First-principles data

## Ag3InSnBi (R3)
RPA@r2SCAN results
formation enthalpy: 0.1 eV/atom

## Li2O (P42/mnm)
HSE06 results
V/N: 9 Å³/atom
experimental value: Li2O (Fm-3m): volume = 8.22 Å³/atom (diffraction)

## Y2SSe2 (R-3m)
rVV10 results
formation enthalpy: -1.9 eV/atom

## Zr2CoNi (P21/m), at a pressure of 12 GPa
HSE06 results
computed bandgap: 0.0 eV

## Sr4Cl3FAt4 (I-42m)
r2SCAN+rVV10+SOC results
effective mass of electrons: 0.26 m_e

## ScGaAlN3 (Imm2)
PET-OMat-S (machine-learned potential) results
modulus of rigidity (Hill average): 125.4 GPa
VRH Young's modulus: 314.4 GPa
νH: 0.253
vL (polycrystal): 8.634 km/s
transverse sound velocity vt of the polycrystalline aggregate: 4.965 km/s
Debye temperature from elastic constants: 762.2 K

## CeFeGe3 (I4mm), -1% uniaxial strain along [001]
rSCAN results
computed bandgap: 0.0 eV
experimental value: unstrained CeFeGe3 (I4mm): band gap = 0 eV (a metal, no gap)

## MgAg2TiS4 (I-42m)
vdW-DF2 results
harmonic average of the effective mass of holes over crystal directions: 1.840 m_e

## rhombohedral silver fulminate (AgNCO)
r²SCAN results
V/N: 17 Å³/atom
experimental value: volume = 16.27 Å³/atom (diffraction)

## Ba4Y3LuO10 (Cm), (010) in-plane biaxial strain of -3%
LDA results
computed bandgap: 2.4 eV

## GeCu2O4 (C2/c)
r²SCAN results
lowest Γ-point phonon frequency excluding acoustic modes (imaginary reported as negative): 110.0 1/cm

## MgCdZn2Te4 (I-4)
PET-MAD-S 1.6 (machine-learned potential) results
V/N: 31 Å³/atom

## Rb2Sb2STeSe2 (P1)
r²SCAN results
remark: doubtful
harmonic average of the effective mass of holes over crystal directions: 2.652 m_e

## BaAgBiS3 (P21/m)
PBEsol results
modulus of rigidity (Hill average): 24.78 GPa
VRH Young's modulus: 63.40 GPa
maximum zone-centre vibrational frequency of the computational cell: 259.9 1/cm
νH: 0.279
vL (polycrystal): 3.671 km/s
transverse sound velocity vt of the polycrystalline aggregate: 2.032 km/s

## Sr2CaPbS4 (P2/m)
PET-OMAD-S (machine-learned potential) results
remark: without LO-TO splitting
highest Γ-point phonon frequency: 249 1/cm

## ZrTiPt2Si2 (P-4m2)
PET-OMAD-S (machine-learned potential) results
V/N: 18 Å³/atom